DFT results

Cu2SiS3(0 1 0) surface (Imm2), thickness t = 10.8 Å by r2SCAN+D4 -> computed minimum direct energy gap 0.612 eV; vs measured: bulk Cu2SiS3 (Cc): band gap = 2.56 eV (powder)
Ca2ZnNAs (P21/m), (100) surface, 19.0 Å film by HSE06 -> computed minimum direct energy gap 1.209 eV
CdSnO3 (P21/m), (010) surface, 9.8 Å film by HSEsol -> computed minimum direct energy gap 2.376 eV; vs measured: bulk CdSnO3 (Pnma): band gap = 3.0 eV (powder)
BaSiTe3 (P-1) by r²SCAN -> computed minimum direct energy gap 1.539 eV